[harmonic phonons in HSE06 (as a correction to r2SCAN's)] BZO (BaZrO3) in I4/mcm, no. 140: lowest zone-center optical phonon frequency (HSE06, imaginary shown as negative) = 13 cm^-1, ω_max(Γ) (HSE06, no LO-TO splitting) = 810 cm^-1, wavenumber of the softest cell-doubling phonon with the HSE06 hybrid functional (negative when imaginary) = 74 cm^-1, wavenumber of the largest imaginary mode at the HSE06 level (written as negative, 0 if absent) = 0 cm^-1, phonon ω_max (HSE06) = 810 cm^-1, average phonon frequency (HSE06) = 281.1 cm^-1 [measured: BaZrO3 (cubic perovskite, Pm-3m): highest zone-centre phonon 516 cm⁻¹ (single crystal, infrared reflectivity with Kramers-Kronig analysis)]
[harmonic phonons in HSE06 (as a correction to r2SCAN's)] MgZn4O5 in C2/m, element: O: lowest zone-center optical phonon frequency (HSE06, imaginary shown as negative) = 128 cm^-1, ω_max(Γ) (HSE06, no LO-TO splitting) = 540 cm^-1, wavenumber of the softest cell-doubling phonon with the HSE06 hybrid functional (negative when imaginary) = 85 cm^-1, wavenumber of the largest imaginary mode at the HSE06 level (written as negative, 0 if absent) = 0 cm^-1, maximum phonon frequency (HSE06) = 597 cm^-1, average phonon frequency (HSE06) = 297 cm^-1